Benchmark for Li2ZnSn (Fm-3m)

Volume: calculated: DFT-r2SCAN 16.72 Å³/atom | experiment: 18.38 Å³/atom (diffraction)